h-WO3 [P63/mcm, #193] by r²SCAN -> crystal density 6.40 g cm⁻³, formation energy with respect to competing phases 15 meV atom⁻¹, crystal binding energy relative to isolated atoms 6.42 eV atom⁻¹ [experiment: WO3 (P21/c): density 7.16 g/cm³, cohesive energy 2439.8 kJ/mol, or 6.3217 eV per atom (standard enthalpy of atomisation at 298 K)]
SnTi2Hf3B8 [P3m1, #156] by GGA-PBEsol -> rigidity modulus 187 GPa, E-modulus 436 GPa
Cu4K2O3 [I4/mmm, #139] by r2SCAN+U -> heat of formation -0.90 eV atom⁻¹
SnO [P31c, #159] by r2SCAN+rVV10 -> bulk modulus B 31 GPa [experiment: SnO (P4/nmm): bulk modulus 35 GPa (powder, energy-dispersive X-ray diffraction under pressure)]